Crystal & Symmetry & System & Theory & Remark & Result & experimental value \\
\hline
Y3Ge5 & P-62c & - & HSE03 & - & density of states N(E) averaged over approximately E$_{F}$ ± 0.4 eV 0.261 states/eV per atom & - \\
Ti2InN & P63/mmc & Fe substituting for Ti, 1 in 16 & r2SCAN+rVV10 & - & substitution energy 2.64 eV & - \\
MgYPdAg & F-43m & - & MACE-MPA-0 (machine-learned potential) & without LO-TO splitting & maximum zone-center phonon frequency (no LO-TO splitting) 184 cm^-1 & - \\
BiAuAs & No. 198 & Bi$_{\mathrm{i}}^{×}$ defect, vs. pure elements, 24 atoms/cell & OFR2 & doubtful: it includes the strain energy of another functional's geometry & E$_{form}$ 2.21 eV & - \\
NbMo2Al12 & Cm & - & SevenNet-l3i5 (machine-learned potential) & - & modulus of rigidity (Hill average) 38.34 GPa; Hill-averaged Young's modulus 102.6 GPa; Γ-point frequency of the computational cell's topmost phonon branch 373.5 cm^-1; excess enthalpy over a mechanical mixture of Cm MoAl$_{4}$ and Cm NbAl$_{4}$ 4.108 meV/atom; Poisson's ratio (Voigt–Reuss–Hill average) 0.338; longitudinal acoustic velocity (polycrystalline average) 6.166 km/s & - \\
strontium dialuminate & No. 15 & Na$_{\mathrm{Al}}$ defect (site 1 of 2), substituted fraction x = 1/8 & DFT (LDA) & - & total magnetic moment per cell 2.002 μB; max. atomic spin moment m$_{s}$ 0.525 μB & - \\
CoGaGe & Pnma & Fe substituting for Co, 1 in 8 & HISS & - & density of states N(E) averaged over approximately E$_{F}$ ± 0.4 eV 0.353 states/eV per atom & - \\
Nb$_{2}$Ti$_{2}$CN$_{3}$(110) surface & No. 99 & 8.7-Å-thick slab & hybrid DFT (HSE06) & doubtful: it includes the strain energy of another functional's geometry & γ$_{surf}$ 1.31 J m⁻² & - \\
Ag$_{2}$Pd$_{9}$Cr & No. 123 & Fe$_{\mathrm{Cr}}$ defect, substituted fraction x = 1/4 & DFT (PBEsol) & not the ground state & substitution energy -0.05 eV & - \\
TaSeTe & No. 156 & nanosheet, 2L & r2SCAN+D3(BJ) & doubtful & work function 4.81 eV & - \\
Sn$_{2}$Ir$_{2}$Ba & No. 70 & - & MS0 & - & density of states N(E) averaged over approximately E$_{F}$ ± 0.2 eV 0.572 states/eV per atom & - \\
lanthanum orthoantimonate & No. 15 & Ba$_{\mathrm{La}}$ defect, substituted fraction x = 1/8 & r2SCAN+rVV10 & - & substitution energy 4.72 eV & - \\
vanadium disilicide & No. 153 & Zn$_{\mathrm{Si}}$ defect, substituted fraction x = 1/18 & BEEF-vdW & - & density of states N(E) averaged over approximately E$_{F}$ ± 0.4 eV 0.473 states/eV per atom & - \\
CdO & Fm-3m & Na substituting for Cd, 6.25% Na & DFT (r2SCAN) & - & density of states N(E) averaged over approximately E$_{F}$ ± 0.4 eV 0.449 states/eV per atom & - \\
MoTi$_{2}$Ge$_{2}$Si$_{4}$(001) surface & No. 21 & 6.5-Å-thick slab & DFT (PBEsol) & - & density of states N(E) averaged over approximately E$_{F}$ ± 0.2 eV 0.874 states/eV per atom & - \\
MgY3Sc3Se8 & R-3m & neutral Sc-on-Se antisite (5-fold site), 30-atom cell & hybrid DFT (HSE06) & - & density of states N(E) averaged over approximately E$_{F}$ ± 0.4 eV 0.362 states/eV per atom & - \\
GaNaAs & No. 12 & v$_{\mathrm{Ga}}^{×}$ defect, cell size N$_{atoms}$ = 36 & hybrid DFT (HSE06) & doubtful: the moment doesn't fit the electron count, so bands are partly filled on this k-mesh & computed width of the largest electronic gap close to E$_{F}$ 0.573 eV; computed energy separation between the highest filled and lowest empty states 0.000 eV; total magnetic moment per cell 0.750 μB; max. atomic spin moment m$_{s}$ 0.111 μB & - \\
Hf2Mo4CN5 & C2 & neutral Hf vacancy, 36-atom cell, from the pure elements & hybrid DFT (HSE06) & doubtful: it includes the strain energy of another functional's geometry & E$_{form}$ 4.29 eV & - \\
Hf$_{3}$ScTe$_{8}$ & No. 12 & Sc$_{\mathrm{Hf}}^{×}$ defect (site 1 of 2), cell size N$_{atoms}$ = 24 & r2SCAN+D3(BJ) & doubtful: a label or description may not fit the structure that was computed & density of states N(E) averaged over approximately E$_{F}$ ± 0.4 eV 0.328 states/eV per atom & - \\
GeCu2O4 & C2/c & Ti substituting for Ge, 1 in 4 & hybrid DFT (HSE06) & - & lattice parameter a 7.878 angstrom; b-axis length 7.882 angstrom; unit-cell edge length c 10.02 angstrom; ⟨d$_{NN}$⟩ (dopant site, 4-fold coordination) 1.821 angstrom; relative change in volume per atom 1.384 % & - \\
K3TcC4N4O2 & P-1 & neutral K vacancy (4-fold site), 28-atom cell, from the pure elements & r2SCAN+D3(BJ) & - & E$_{form}$ 5.15 eV & - \\
BiSr$_{3}$O$_{6}$ & No. 148 & Fe$_{\mathrm{Bi}}$ defect, substituted fraction x = 1/4 & hybrid DFT (HSE06) & doubtful: it includes the strain energy of another functional's geometry & substitution energy -2.11 eV & - \\
SnGe3Si & Cm & N substituting for Ge (site 1 of 6), 1 in 18 & DFT (LDA) & - & computed energy separation between the highest filled and lowest empty states 0.000 eV & - \\
fergusonite lanthanum orthoniobate & - & - & B3PW91 & - & computed width of the largest electronic gap close to E$_{F}$ 5.683 eV; computed energy separation between the highest filled and lowest empty states 5.683 eV & band gap 4.35 eV (monoclinic fergusonite, powder, UV-vis diffuse reflectance) \\
ZnCa$_{2}$NAs(010) surface & No. 11 & 5.7-Å-thick slab & DFT (r2SCAN) & - & conduction band minimum below the vacuum level 2.72 eV & - \\
CoBaO$_{2}$ & No. 152 & v$_{\mathrm{Co}}^{×}$ defect, vs. pure elements, 36 atoms/cell & vdW-DF-C09 & doubtful: it includes the strain energy of another functional's geometry & E$_{form}$ -0.28 eV & - \\
Ni2AuSn4 & R-3m & Zn substituting for Au, 1 in 4 & DFT (r2SCAN) & doubtful & substitution energy 0.39 eV & - \\
Pt2Pd2Ni5 & C2/m & (100) surface, 15.6 Å film & N12 & - & work function 4.43 eV & - \\
CrLiGe$_{2}$O$_{6}$(001) surface & No. 15 & 5.1-Å-thick slab & hybrid DFT (HSE06) & - & computed energy gap 3.14 eV & - \\
AuNiPt$_{4}$(110) surface & No. 123 & 7.8-Å-thick slab & HSEsol & doubtful: it includes the strain energy of another functional's geometry & γ$_{surf}$ 2.09 J m⁻² & - \\
Sn$_{5}$Ni$_{5}$NbZr$_{4}$ & No. 160 & Al$_{\mathrm{Sn}}$ defect (site 5 of 5), substituted fraction x = 1/15 & rev-vdW-DF2 & - & density of states N(E) averaged over approximately E$_{F}$ ± 0.4 eV 0.267 states/eV per atom & - \\
ZnNi$_{2}$V(110) surface & No. 123 & 5.4-Å-thick slab & DFT (r2SCAN) & - & γ$_{surf}$ 2.38 J m⁻² & - \\